Calculated properties

(Ga$_{0.625}$Co$_{0.375}$)$_2$O$_3$ [C2/m, #12], configurationally random alloy by DFT-r2SCAN → volume per atom 10.3 Å³ per atom
Ta$_{0.5}$Mn$_{0.5}$B$_2$ [P6/mmm, #191], configurationally random alloy by DFT-r2SCAN → volume per atom 8.8 Å³ per atom
ordered Ga$_{1.75}$Al$_{0.25}$O$_3$ [P-1, #2] by DFT-r2SCAN → volume per atom 10.3 Å³ per atom
Zr$_{2.875}$Rh$_{0.125}$N$_4$ [Pnma, #62], configurationally random alloy by DFT-r2SCAN → volume per atom 12.3 Å³ per atom
F$_4$PdSr [I4/mcm, #140] by DFT-r2SCAN → volume per atom 15.1 Å³ per atom
eulytite (Bi$_4$O$_{12}$Si$_3$) by DFT-r2SCAN → volume per atom 14.4 Å³ per atom [measured: volume = 14.38 Å³/atom (diffraction)]
N$_4$Ti$_6$Zn [Cmcm, #63] by DFT-r2SCAN → volume per atom 11.2 Å³ per atom
InGaN (11.7% In) [P6$_3$mc, #186], configurationally random alloy by DFT-r2SCAN → volume per atom 11.8 Å³ per atom
Zn$_{0.5}$Mn$_{0.5}$Se [F-43m, #216], configurationally random alloy by DFT-r2SCAN → volume per atom 23.9 Å³ per atom
HgSe0.5Te0.5 [P3221], random alloy by r2SCAN+rVV10 → volume per atom 28.6 Å³ per atom
IrMg$_3$O$_6$ [R-3, #148] by DFT-r2SCAN → volume per atom 10.8 Å³ per atom
corundum-type Mg$_4$O$_9$Ta$_2$ by DFT-r2SCAN → volume per atom 10.8 Å³ per atom [measured: volume = 10.82 Å³/atom (diffraction)]